Calculated properties

MgAuSb in F-43m, -2% biaxial strain in the (001) plane
functional: r²SCAN
cell volume per atom: 22 Å³ per atom

cubic CSe2 in Pa-3, #205
functional: r2SCAN+rVV10
cell volume per atom: 29 Å³ per atom

PbSn2ZnSe4 in Pmm2
functional: SevenNet-0 (machine-learned potential)
cell volume per atom: 27 Å³ per atom

SrCuSeF in P4/nmm
functional: PBEsol+D3(BJ)
cell volume per atom: 17 Å³ per atom
measured: volume = 18.25 Å³/atom (diffraction)

trigonal NdAlSi2 in P-3m1, #164
functional: GGA-PBEsol
cell volume per atom: 20 Å³ per atom

orthorhombic IrSbTe in Pmn21, #31
functional: AM05
cell volume per atom: 23 Å³ per atom

orthorhombic La2FeRhGe4 in Amm2, #38, -0.75% (010) biaxial strain
functional: r²SCAN
cell volume per atom: 20 Å³ per atom

tetragonal KNa2AgO2 in I4/mmm, #139
functional: MS0
cell volume per atom: 17 Å³ per atom

orthorhombic Co5TlF12 in Cmmm, #65
functional: PBE+U
cell volume per atom: 13 Å³ per atom

monoclinic Mg4ZnCdO6 in C2, #5, uniaxially strained by +1% along [010]
functional: GGA-PBEsol
cell volume per atom: 10 Å³ per atom

monoclinic AlNbO4
functional: PET-MAD-S 1.6+D3(BJ) (machine-learned potential)
cell volume per atom: 12 Å³ per atom

tetragonal Ti2Fe2RhPtAl2 in P-4m2, #115
functional: GGA-PBEsol
remark: doubtful
cell volume per atom: 13 Å³ per atom